r2SCAN+D3(BJ) predicts that rhombohedral WS2 (+4.5% shear deformation between [1-100] and [11-20]) has a strain-induced change in total energy of 11.24 meV per atom and a shear stress component of 4.443 GPa. PBEsol gives MgGeSb2O8 (C2/m) (remark: doubtful) a hole conductivity effective mass (directional harmonic mean) of 1.186 m₀. BEEF-vdW gives Ta2Cu2In (I4/mmm, tetragonal) a V/N of 17 A^3/atom. HSE06 predicts that ScAuAg (I4mm, tetragonal) (uniaxial strain ε = -1% along [110]) (remark: without LO-TO splitting) has an ω_max(Γ) of 219 cm-1. Experimentally, AgGaO2 (β, cristobalite structure, Pna21) has a band gap of 2.18 eV. optB88-vdW gives AgGaO2 (I-42d, tetragonal) (remark: doubtful: the gap is so narrow that the bands may be crossed or inverted) a theoretical lowest direct bandgap of 0.168 eV. LDA predicts that Mn3Pb (Pm-3m, cubic) (remark: not the ground state) has a DOS within ~0.2 eV of E_F of 1.374 states/eV per atom, an average Fermi velocity of 2.033 10⁵ m/s, a DOS spin polarization near E_F of -33.98 % and a largest on-site spin moment of 3.360 μB. r²SCAN predicts that Zn2SiO4-III (Pnma, orthorhombic) (+3% shear deformation between [001] and [010]) has a lowest optical-branch frequency at the BZ center (negative for an imaginary mode) of 67.88 cm-1. SCAN predicts that K2Ca2IBr5 (Amm2, orthorhombic) (remark: doubtful: it includes the strain energy of another functional's geometry) has a ΔH_mix relative to KCaBr3 (Cmcm) and KCaI3 (Cmcm) of 9.524 meV per atom. r2SCAN+SOC gives LaCeIr2Ga6 (Amm2, orthorhombic) a DOS within ~0.2 eV of E_F of 0.939 states/eV per atom. LDA (VWN) predicts that Pt2CuLi (Fm-3m) (on the lattice of Pt2CuZn) has a DOS within ~0.2 eV of E_F of 0.782 states/eV per atom and an average Fermi velocity of 3.529 10⁵ m/s. PBEsol predicts that Sr2HfAlO6 (Fm-3m, cubic) has a DOS within ~0.2 eV of E_F of 0.460 states/eV per atom, a VRH shear modulus G of 92.97 GPa, an isotropic Young's modulus in the Voigt–Reuss–Hill (VRH) scheme of 235.2 GPa, a C11 of 307.6 GPa, a C12 of 96.73 GPa and a C44 of 85.48 GPa. As measured, HGaO2 (Pnma) has a band gap of 4.9 eV (nanostructure, UV-vis absorption). rVV10 predicts that HGaO2 (P1, triclinic) (at the lattice parameters of HFeO2) has a theoretical bandgap energy of 2.4 eV. HSE06 gives Ti2NbMo5 (C2/m, monoclinic) a DOS within ~0.2 eV of E_F of 0.787 states/eV per atom. PBEsol gives Bi2Ti4O11 (C2/m, monoclinic) (+1% biaxial strain parallel to (001)) a strain-induced change in total energy of 1.997 meV per atom and a mean in-plane stress σ_∥ (positive = tensile) of 2.627 GPa. r²SCAN gives VCr3W2 (Amm2) a ρ of 12.05 g/cm3, a mean nearest-neighbour (NN) spacing of 2.545 Å, an a-axis lattice constant of 4.212 Å, a cell parameter along the b axis of 4.214 Å, a cell parameter along the c axis of 8.921 Å and an average distance from V to its 8 nearest neighbors of 2.574 Å. In experiments on SnS2 (CdI2 type, P-3m1), the smallest direct gap is 2.88 eV (single crystal, forbidden direct transitions, optical absorption). rev-vdW-DF2 predicts that 4H-SnS2 has a theoretical lowest direct bandgap of 1.127 eV. PBEsol gives BaRh2Sn (R-3m, rhombohedral) (uniaxial strain ε = +1.5% along [0001]) a lowest optical-branch frequency at the BZ center (negative for an imaginary mode) of 53.82 cm-1. PET-OMat-S (machine-learned potential) predicts that Hg6S5Se (P31m, trigonal) (remark: without LO-TO splitting) has an ω_max(Γ) of 258 cm-1. MACE-MPA-0 (machine-learned potential) predicts that LiTlZrF6 (P312, trigonal) (+3% biaxial strain parallel to (0001)) has a strain-induced change in total energy of 4.732 meV per atom and a mean in-plane stress σ_∥ (positive = tensile) of 1.302 GPa. r²SCAN predicts that CsRbCaH4 (I4mm) has a bulk modulus K of 17 GPa. LDA gives Ca3GaN3 (P4/mmm) a DOS within ~0.2 eV of E_F of 0.201 states/eV per atom. PET-OMAD-S (machine-learned potential) predicts that Tl2ZrCl4Br2 (C2/m, monoclinic) has a formation energy of -1.4 eV per atom. r²SCAN gives HfSn2S3Se3 (R3, rhombohedral) (remark: doubtful: it includes the strain energy of another functional's geometry) a formation energy of -0.8 eV per atom. vdW-DF-cx predicts that NbCdBr4 (C2/m) has a DOS within ~0.2 eV of E_F of 0.506 states/eV per atom.